Simulation summary

| Compound | Symmetry | Case | experimental value | Functional | Remark | Result |
|---|---|---|---|---|---|---|
| Ti<sub>2</sub>VNi<sub>3</sub> | #166 | - | - | MEAM (force field) | - | average volume per atom 13.8 Å3/atom |
| Mg<sub>6</sub>FeS<sub>6</sub>O<sub>2</sub> | #139 | - | - | DFT-HSE06 | - | cell parameter a 6.997 Å; c 10.09 Å; calculated density 2.864 g/cm3; mean nearest-neighbour (NN) spacing 2.334 Å |
| UCo<sub>2</sub>In | #225 | - | - | DFT (LDA) | - | electronic DOS in a window of about ±0.2 eV centered on the Fermi energy 1.629 states/eV per atom; average band velocity magnitude at E<sub>F</sub> 1.854 10⁵ m/s; degree of spin polarisation around E<sub>F</sub> 7.22 %; maximum atom-resolved spin moment 0.494 Bohr magnetons |
| Ag<sub>4</sub>TeO<sub>4</sub>S | #198 | at a pressure of 20 GPa | Ag4TeO4S (P213) at ambient pressure: a = 8.626 Å (powder X-ray diffraction) | DFT-r2SCAN | - | cell parameter a 8.153 Å; calculated density 8.030 g/cm3; mean nearest-neighbour (NN) spacing 1.951 Å; minimum first-shell distance around O 1.449 Å; maximum first-shell O–neighbour separation r<sub>max</sub> 1.471 Å; ΔV/V<sub>0</sub> -18.61 % |
| tetragonal tungsten bronze K<sub>2</sub>LaNb<sub>5</sub>O<sub>15</sub> | #127 | - | - | DFT-PBEsol | - | frequency of the lowest Γ-point optical mode (negative values denote imaginary frequencies) -182.6 cm^-1; mean high-frequency relative permittivity 5.995; n<sub>∞</sub> (orientational average) 2.449; birefringence (n<sub>e</sub> − n<sub>o</sub>) 0.065 |
| CdPb<sub>4</sub>SSe<sub>4</sub> | #87 | - | - | rSCAN | doubtful: it includes the strain energy of another functional's geometry | formation energy -0.67 eV per atom |
| MoFe<sub>2</sub>Pt<sub>3</sub> | #123 | - | - | OFR2 | - | electronic DOS in a window of about ±0.2 eV centered on the Fermi energy 0.657 states/eV per atom; degree of spin polarisation around E<sub>F</sub> -16.51 %; maximum atom-resolved spin moment 2.998 Bohr magnetons |
| Ta<sub>3</sub>TiW<sub>2</sub>Pt<sub>2</sub> | #107 | - | - | MACE-MPA-0 (machine-learned potential) | - | formation energy -0.38 eV per atom |
| Nb<sub>2</sub>Co<sub>3</sub>NiSi<sub>6</sub> | #160 | - | - | DFT-PBEsol | - | formation energy -0.43 eV per atom |
| AuSi<sub>4</sub>Sb<sub>2</sub> | #12 | - | - | HISS | - | electronic DOS in a window of about ±0.2 eV centered on the Fermi energy 0.219 states/eV per atom |
| MoNi<sub>5</sub>Si<sub>6</sub> | #99 | - | - | DFT-r2SCAN | - | electronic DOS in a window of about ±0.4 eV centered on the Fermi energy 0.339 states/eV per atom |
| MoReS<sub>4</sub> | #164 | at a pressure of 0.5 GPa | - | r2SCAN+D3(BJ) | - | average volume per atom 17.6 Å3/atom |
| ordered Mg<sub>0.25</sub>Cd<sub>0.25</sub>Zn<sub>0.5</sub>O | #6 | -1% isotropic strain within the (010) plane | - | DFT-PBEsol | - | frequency of the lowest Γ-point optical mode (negative values denote imaginary frequencies) 67.78 cm^-1 |
| Mg2Al2Se3Te2 | P-3m1 | - | - | HSE06+D3 | - | cell parameter a 4.026 Å; c 16.63 Å; calculated density 4.230 g/cm3; mean nearest-neighbour (NN) spacing 2.512 Å |
| Cs2ThCl6 | Fm-3m | - | - | DFT-PBEsol | - | calculated minimum vertical band gap 4.983 eV |
| mu-Ta<sub>7</sub>Ni<sub>6</sub> | - | - | - | DFT-HSE06 | - | calculated VBM–CBM gap 0.00 eV |
| hexagonal palladium silicide | - | -0.75% uniaxial deformation along [11-20] | - | LAK | - | electronic DOS in a window of about ±0.2 eV centered on the Fermi energy 0.204 states/eV per atom |
| TiCo<sub>7</sub> | #187 | - | - | EAM (force field) | - | incompressibility 171 GPa |
| cubic diamond (carbon) | - | - | volume = 5.67 Å³/atom (diffraction) | SCC-DFTB (tight binding) | - | average volume per atom 5.6 Å3/atom |
| AlBPSb | Pm | - | - | PBEsol+D3(BJ) | - | reflectance at 589 nm 39.45 %; refractive index at a wavelength of 589 nm 4.308; k at 589 nm 0.532; refractive index at a wavelength of 193 nm 1.172; k at 193 nm 2.681 |
| C<sub>7</sub>H<sub>6</sub>N<sub>4</sub>Te | #2 | - | - | r2SCAN+D3(BJ) | doubtful: the cell isn't fully relaxed | average volume per atom 11.3 Å3/atom |
| AsSb<sub>5</sub> | #8 | -0.8% isotropic strain within the (001) plane | - | DFT (LDA) | - | electronic DOS in a window of about ±0.2 eV centered on the Fermi energy 0.100 states/eV per atom |
| Gd<sub>2</sub>Rh<sub>3</sub>Al | #166 | at a pressure of 5 GPa | - | PBEsol+U+SOC | - | net magnetization 2.36 μ_B/atom |
| Pb<sub>2</sub>GeTe<sub>3</sub> | #71 | - | - | DFT-r2SCAN | - | formation energy -0.31 eV per atom |